First-principles data

4H-SnS2 (P63mc), sheet, 1 layer
functional: HSE06@PBE
ionization potential (IP): 7.32 eV
observed: SnS2 (P-3m1): ionisation energy 6.44 eV (single crystal, 300 K, slight surface contamination, possible band bending, XPS)

zinc metasilicate (C2/m)
functional: PBE+D3(BJ)
cell volume per atom: 9.6 Å³ per atom
observed: ZnSiO3 (C2/c): volume 11.05 Å³/atom (diffraction)

Sn2BiSb3Te8 (Pm)
functional: PET-OMat-S (machine-learned potential)
remark: doubtful: it includes the strain energy of another functional's geometry
ΔE_f: -0.20 eV/atom

TiSnSe₄ (C2/m)
functional: PBE+D3(BJ)
unit-cell edge length a: 13.32 angstrom
unit cell dimension b: 3.635 angstrom
lattice parameter c: 6.601 angstrom
mass per unit volume: 5.761 g/cc
average nearest-neighbor distance: 2.597 angstrom
conventional-cell β: 119.5 deg

aluminum nitride (F4̄3m)
functional: HSE06 hybrid DFT
calculated largest spacing between adjacent energy levels near the Fermi level: 4.571 eV
calculated gap between the highest occupied and lowest unoccupied levels: 4.571 eV
observed: band gap 5.34 eV (zinc blende, indirect)

tetragonal zircon BiVO4 (I41/amd)
functional: PET-OMat-S (machine-learned potential)
cell volume per atom: 14.9 Å³ per atom
observed: volume 14.63 Å³/atom (diffraction)

(112̄0) 2H-silicon carbide surface (P6₃mc), 6.2 Å thick hydrogen-passivated film
functional: PBE0@PBE
calculated E_g: 5.11 eV
observed: bulk SiC (2H, P63mc): band gap 3.3 eV (298 K, indirect, approximate)

chalcopyrite ZnGeP2 (I-42d)
functional: DFT (PBEsol)
highest Gamma-point phonon wavenumber of the calculated cell: 385.8 cm-1

(112̄0) wurtzite magnesium selenide surface, film thickness 4.2 Å
functional: PW91
remark: doubtful: it includes the strain energy of another functional's geometry
γ_surf: 0.43 J m-2

MgCdCaO₃ (C2/m)
functional: DFT (PBEsol)
static dielectric constant κ: 10.7

MgZnTe₂ (P3m1)
functional: DFT (PBEsol)
unit-cell edge length a: 4.398 angstrom
lattice parameter c: 21.91 angstrom

Fe₃Sn, thin (0001)-oriented layer, approximately 8 Å thick
functional: r2SCAN meta-GGA
magnetic moment: 1.95 μB per atom

ZrTa₂C₃ (P3̄m1)
functional: PET-OMat-S (machine-learned potential)
ΔE_f: -0.77 eV/atom

Mo2S3Se (Pm), neutral Mo vacancy (next to 4 S and 2 Se), 36-atom cell
functional: r²SCAN+D3(BJ)-ATM
calculated largest spacing between adjacent energy levels near the Fermi level: 0.567 eV
calculated gap between the highest occupied and lowest unoccupied levels: 0.207 eV
observed: Mo2S3Se (alloy, P63/mmc): optical gap 1.79 eV (1 layer, photoluminescence)

InGaSe₂ (R3m), substitutional Zn impurity at the Ga site, 1 of 7 replaced
functional: PBE+D4
remark: doubtful: it includes the strain energy of another functional's geometry
ΔE_sub: 0.43 eV

HfNbSe₄ (P2/m)
functional: r2SCAN meta-GGA
DOS within ~0.2 eV of E_F: 0.390 states/eV per atom

In2O3, (0001) film, about 10 Å thick
functional: DFT (PBE)
calculated direct gap E_g,dir: 1.361 eV

TiTaAl6 (Cmmm)
functional: r2SCAN meta-GGA
unit-cell edge length a: 5.409 angstrom
unit cell dimension b: 8.549 angstrom
lattice parameter c: 5.408 angstrom

orthorhombic osmium diboride (Pmmn), neutral H interstitial, supercell of 24 atoms
functional: r2SCAN meta-GGA
maximum change in position of a host atom: 0.029 angstrom

(010) SnGeO₄ surface (Cmmm), film thickness 6.6 Å
functional: HSE06@PBE
ionization potential (IP): 9.05 eV

(111) CuAl₃ surface (Pm3̄m), film thickness 9.0 Å
functional: DFT (PBE)
DOS within ~0.2 eV of E_F: 0.380 states/eV per atom

silver iodide (Fm3̄m)
functional: GFN1-xTB (tight binding)
highest Gamma-point phonon wavenumber of the calculated cell: 117.5 cm-1

(001) GeSiO₄ surface (P2₁), film thickness 21.4 Å
functional: PBE+D3(BJ)
remark: doubtful: it includes the strain energy of another functional's geometry
γ_surf: 1.55 J m-2

(010) LiC surface (Immm), film thickness 16.9 Å
functional: PBE+D3(BJ)
electron affinity χ: 3.51 eV

SiGe7 (P-43m), P substituting for Si, 1 in 4
functional: DFT (PBEsol)
calculated gap between the highest occupied and lowest unoccupied levels: 0.000 eV

KNaLi₂Se₂ (P4mm)
functional: DFT (PBE)
unit-cell edge length a: 4.376 angstrom
lattice parameter c: 7.195 angstrom

(001) AuIn₂Sn₂ surface (C2/m), film thickness 19.1 Å
functional: DFT (PBE)
remark: doubtful
DOS within ~0.2 eV of E_F: 0.497 states/eV per atom

Hf₄CN₃ (Pm3̄m), neutral Hf-site vacancy (next to 6 N), supercell of 32 atoms
functional: DFT (PBE)
DOS within ~0.4 eV of E_F: 0.222 states/eV per atom

(100) Mg₂CdO₃ surface (C2/m), film thickness 19.8 Å
functional: DFT (PBEsol)
electron affinity χ: 3.03 eV

MnFe₂Pd₃Ni₆ (Pm), neutral Ni-site vacancy (next to 2 Fe, 2 Mn, 4 Ni and 4 Pd), supercell of 24 atoms
functional: DFT (PBEsol)
mean outward relaxation of the nearest neighbours around the defect: -0.015 angstrom
maximum change in position of a host atom: 0.104 angstrom

Ti3CN2 (P-3m1), O substituting for N, 1 in 8
functional: DFT (PBE)
ΔE_sub: -1.72 eV

Zr₂CN (P4/mmm), neutral N-site vacancy, relative to the pure elements, supercell of 32 atoms
functional: DFT (PBE)
remark: doubtful: it includes the strain energy of another functional's geometry
defect formation enthalpy ΔH_f: 3.50 eV